| crystal | space group | case | theory | remark | result | lab value |
|---|---|---|---|---|---|---|
| Mg-La-Ga compound Mg2La3Ga | Cmmm | - | optB88-vdW | - | density of states within about 0.2 eV of the Fermi level 1.034 states/eV per atom | - |
| Ga3AlBSb5 | Imm2 | - | HSE03 | - | calculated band gap 0.4 eV | - |
| RhPdZnGe (rhodium palladium zinc germanide) | P4mm | - | WC | - | density of states within about 0.2 eV of the Fermi level 0.517 states/eV per atom; mean Fermi velocity 3.841 10⁵ m/s | - |
| YScIn2N4 (yttrium scandium indium nitride) | Pmm2 | -2% strain applied along the [001] axis | PET-OMat-S+D3(BJ) (machine-learned potential) | - | energy relative to the unstrained cell 4.647 meV/atom; uniaxial stress, positive in tension -5.841 GPa | - |
| PdAgO2 | C2/m | - | MACE-MPA-0 (machine-learned potential) | - | volume 15 Å³ per atom | - |
| HfZr2Se3Te3 | Cm | - | LDA | - | density of states within about 0.2 eV of the Fermi level 0.211 states/eV per atom | - |
| Y2GeS | R-3m | - | r2SCAN | - | formation energy -1.7 eV per atom | - |
| KNa2P | Pmmn | - | PET-OMAD-S (machine-learned potential) | without LO-TO splitting | highest zone-center phonon frequency 230 cm⁻¹ | - |
| 2H-AgAlO2 | - | +1.5% equibiaxial strain in (11-20) | PBEsol | without LO-TO splitting | highest zone-center phonon frequency 761 cm⁻¹ | unstrained AgAlO2 (3-layer polytype, R-3m): highest zone-centre phonon 711 cm⁻¹ (powder, Raman) |
| La-Cu-Al compound LaCuAl6 | P4/mmm | - | r2SCAN | - | resistivity at 300 K 23 μΩ cm | - |
| MgMoN2 (magnesium molybdenum nitride) | P63/mmc | at p = 3 GPa | LDA | - | calculated smallest direct gap 1.649 eV | - |
| Mg3Zn2Se2Te3 | Imm2 | using the Cd3Zn2Se2Te3 cell parameters | r2SCAN | - | lowest optical phonon at the zone centre (negative if imaginary) 39.78 cm⁻¹ | - |
| kotulskite (PdTe) | - | +2.4% strain applied along the [1-100] axis | PBEsol | - | density of states within about 0.2 eV of the Fermi level 0.508 states/eV per atom; energy relative to the unstrained cell 2.393 meV/atom; uniaxial stress, positive in tension 1.538 GPa | - |
| PtPb2 | Fm-3m | - | SCAN | - | formation energy -0.2 eV per atom | - |
| Zn2GeO4 | Cmmm | - | r2SCAN | - | formation energy -1.6 eV per atom | - |
| Ba3SrCl4Br4 | I4mm | - | WC | doubtful: it includes the strain energy of another functional's geometry | formation energy -2.5 eV per atom | - |
| LaRh2P2 (lanthanum rhodium phosphide) | I4/mmm | - | PET-OMat-S (machine-learned potential) | - | formation energy -1.1 eV per atom | - |
| CdHg2SeTe2 | P3m1 | - | r2SCAN | doubtful: two programs disagree under PBEsol | mean lattice thermal conductivity at 300 K 0.835 W/(m K); lattice thermal conductivity across the c axis at 300 K 0.848 W/(m K); lattice thermal conductivity along the c axis at 300 K 0.810 W/(m K); mean lattice thermal conductivity at 300 K with a single isotope of each element 0.838 W/(m K) | - |
| AgCd2InSe2S2 | Fmm2 | - | PET-OMat-S+D3(BJ) (machine-learned potential) | - | volume 26 Å³ per atom | - |
| rock-salt RbI | Fm-3m | - | HSE06 | - | calculated band gap 4.9 eV | band gap 6.1 eV (rocksalt) |
| HfSiP2 | Pm | - | HSE06 | - | formation energy -0.8 eV per atom | - |
| LiLa2AuO2S2 | P-4m2 | - | PBEsol | - | static dielectric constant 24 | - |
| LiHfIrGe (lithium hafnium iridium germanide) | F-43m | - | r2SCAN | - | hole mass (harmonic mean over directions) 0.613 m_e | - |
| W-Al compound W2Al | I4/mcm | - | HSE06 | - | volume 15 Å³ per atom | - |
| R-phase BiFeO3 | - | -1% equibiaxial strain in (0001) | SCAN+rVV10 | - | volume 12 Å³ per atom | unstrained BiFeO3 (R3c): volume 12.36 Å³/atom (296 K, diffraction) |
| YMn2Ga2C (yttrium manganese gallium carbide) | P4/mmm | - | HSE06 | - | bulk modulus 100 GPa | - |
| Cu2InGaSe4 (copper indium gallium selenide) | I-4 | +2% [110] uniaxial strain, lateral dimensions fixed | r2SCAN | - | energy relative to the unstrained cell 3.070 meV/atom; uniaxial stress, positive in tension 2.078 GPa | - |
| MgCd5S4Te2 | Cm | - | WC | - | calculated band gap 0.9 eV | - |
| HgZnSSe | R3m | -1.5% biaxial strain in the (0001) plane | PET-OMAD-S (machine-learned potential) | - | lowest optical phonon at the zone centre (negative if imaginary) 21.78 cm⁻¹ | - |
| BiAlO3 (bismuth aluminum oxide) | P4mm | - | evGW@r²SCAN | - | calculated band gap 3.1 eV | - |
| RhIn | P63/mmc | on the lattice of PdIn | PBEsol | - | density of states within about 0.2 eV of the Fermi level 0.998 states/eV per atom; Drude plasma energy (mean over directions) 3.408 eV; Drude plasma energy (in the basal plane) 3.549 eV; Drude plasma energy (along c) 3.107 eV; resistivity times mean free path, ρλ (mean over directions) 17.46 10⁻¹⁶ Ω m²; resistivity times mean free path, ρλ (in the basal plane) 17.80 10⁻¹⁶ Ω m² | - |
| LaScSe2 | R3m | - | PET-MAD-S 1.6 (machine-learned potential) | without LO-TO splitting | highest zone-center phonon frequency 227 cm⁻¹ | - |